Calculated properties

## ordered AlP0.4As0.6 (C2)
SOGGA results
formation energy from the elements: -0.40 eV/atom

## LiLa2NbO6 (P21/c), -1% biaxial strain in the (001) plane
DFT-r2SCAN results
longest Nb–neighbour distance in the first coordination sphere: 1.991 Å
(001) out-of-plane strain: 0.930 %

## AlTa2 (Fmmm)
DFT-r2SCAN results
mass density: 12.53 g/cm³
mean nearest-neighbor separation: 2.794 Å
lattice parameter a: 3.531 Å
cell length b: 4.392 Å
c: 13.29 Å
average Ta-site bond length (8 nearest neighbors): 2.835 Å
lab value: AlTa2 (P42/mnm): density 12.774 g/cm³ (X-ray)

## In2GaZnAu4Ca2 (C222)
DFT-HSE06 results
formation energy from the elements: -0.50 eV/atom

## BaTiF6 (Cmme), on the lattice of BaZrF6
DFT-PBEsol results
lowest Γ-point phonon frequency excluding acoustic modes (imaginary reported as negative): -172.0 cm^-1

## Ga4As2BiP (I-4)
DFT-PBEsol results
lowest Γ-point phonon frequency excluding acoustic modes (imaginary reported as negative): 58.40 cm^-1

## Mg5Zr (P2/m)
r2SCAN+rVV10 results
theoretical bandgap: 0.00 eV

## CaZrCo2 (P4/mmm)
HSE12s results
theoretical bandgap: 0.00 eV

## ordered Sn0.5Ge0.5S2 (P-42c)
PET-OMat-S (machine-learned potential) results
volume: 26.6 Å³ per atom

## V2CuO6 (P-1), ε_[001] = -1%, uniaxial
DFT-r2SCAN results
lowest Γ-point phonon frequency excluding acoustic modes (imaginary reported as negative): 106.0 cm^-1

## ordered W0.5Mo0.5S2 (P-6m2), ε_biax = +3% in the (0001) plane
rev-vdW-DF2 results
volume: 18.9 Å³ per atom

## NiRb2O2 (I4/mmm)
DFT-HSE06 results
volume: 23.2 Å³ per atom
lab value: volume 22.82 Å³/atom (diffraction)

## LiBSe2 (I-42d)
MACE-MPA-0 (machine-learned potential) results
bulk modulus K: 57 GPa

## ordered ZnS0.5Se0.5 (P-4m2)
evGW@r2SCAN results
theoretical bandgap: 3.34 eV

## NbNi2 (Immm)
r2SCAN+rVV10 results
density of states N(E) averaged over approximately EF ± 0.2 eV: 0.688 states/eV per atom
⟨vF⟩: 3.885 10⁵ m/s

## Sc2HgSeTe3 (P1)
DFT-r2SCAN results
theoretical smallest direct gap: 1.560 eV

## In3Al2N5 (R3m)
r2SCAN+D3(BJ)-ATM results
remark: doubtful: it includes the strain energy of another functional's geometry
formation energy from the elements: -0.61 eV/atom

## GaSr2Si3 (Pmm2)
r2SCAN+SOC results
formation energy from the elements: -0.46 eV/atom

## CoCeGe3 (I4mm), +1% [100] uniaxial strain, lateral dimensions fixed
DFT-r2SCAN results
mean nearest-neighbor separation: 2.459 Å
minimum distance from Ce to its nearest neighbors: 3.102 Å
longest Ce–neighbour distance in the first coordination sphere: 3.484 Å

## WScN3 (P2_1/m)
DFT-PBEsol results
relative permittivity εr (electronic contribution, averaged over directions): 8.427
directionally averaged long-wavelength refractive index: 2.903

## SrPb2Bi (P4/mmm), +1.6% biaxial strain in the (110) plane, other dimensions held
PET-OMat-S (machine-learned potential) results
lowest Γ-point phonon frequency excluding acoustic modes (imaginary reported as negative): 12.60 cm^-1

## InAl2P2Bi (Cm)
DFT-HSE06 results
theoretical smallest direct gap: 1.165 eV

## Pb2Ge2STe3 (R3m), +1.2% biaxial strain in the (0001) plane
DFT-HSE06 results
lattice parameter a: 4.332 Å
c: 43.69 Å
mass density: 6.836 g/cm³
mean nearest-neighbor separation: 2.919 Å
minimum distance from S to its nearest neighbors: 2.837 Å
longest S–neighbour distance in the first coordination sphere: 3.066 Å

## PbBeS2 (C2/m)
DFT-PBEsol results
remark: doubtful: the gap is so narrow that the bands may be inverted
conduction-band effective mass: 0.32 mₑ